At the r²SCAN+D3(BJ) level, 1T-titanium disulfide (+3.38% shear deformation between [112̄0] and [11̄00]) shows a DOS near EF (about ±0.2 eV) of 0.074 states/eV per atom, a strain energy per atom of 4.267 meV atom⁻¹ and a shear stress of 2.095 GPa.
At the DFT-HSE06 level, Ag2Al in Cmc21 shows a DOS near EF (about ±0.2 eV) of 0.269 states/eV per atom.
According to DFT-r2SCAN, Ti3Ir2Ga3 in P-62m (on the lattice of Ti3Co2Ga3) (remark: without LO-TO splitting) has an ω_max(Γ) of 371 cm^-1.
According to DFT-PBEsol, GaAlPdRu in Pmmm, No. 47 has a minimum optical phonon frequency ω_min at the Γ point (imaginary modes negative) of 129.8 cm^-1, an electron-phonon mass enhancement parameter λ of 0.200 and an electron mean free path (EMFP) at 300 K of 25.80 nm.
At the DFT (LDA) level, AlMn₃Cr₂ in P4/mmm, No. 123 shows an atomic volume of 10.8 Å³ per atom.
At the PBEsol+U level, CeScSi in I4/mmm shows a DOS near EF (about ±0.2 eV) of 3.090 states/eV per atom, a spin polarization ratio near the Fermi energy of 49.79 % and a max. atomic spin moment ms of 0.674 μ_B. In the lab, CeScSi (P-1) shows an ordered moment of 1.51 μB (for Ce, 1.5 K, neutron powder diffraction).
At the mTASK level, AlRu₂Si in Fm3̄m, No. 225 (uniaxial [110] strain of +1%, laterally clamped) shows a DOS near EF (about ±0.2 eV) of 0.364 states/eV per atom and an average Fermi velocity of 7.182 10⁵ m/s.
According to rVV10, Zr₂S₃Te in Pmn2₁, No. 31 has a minimum optical phonon frequency ω_min at the Γ point (imaginary modes negative) of 16.27 cm^-1.
According to DFT-PBEsol, ZnMg₃O₂S₂ in Pmm2, No. 25 has a relative permittivity εr (electronic contribution, averaged over directions) of 5.464 and a static refractive index n(0) averaged over directions of 2.337.
According to SevenNet-0 (machine-learned potential), AgIr₂Cd₂Mg in I4mm, No. 107 (remark: doubtful: it relaxed to a cell whose proportions differ from the given one's by over 8%) has an atomic volume of 17.4 Å³ per atom.
At the optB86b-vdW level, Al₂Ni₃CuHf₂ in P4̄m2, No. 115 shows a theoretical electronic band gap of 0.00 eV.
According to DFT-PBEsol, Au₃FrS₂ in P3̄m1, No. 164 has an atomic volume of 29.2 Å³ per atom.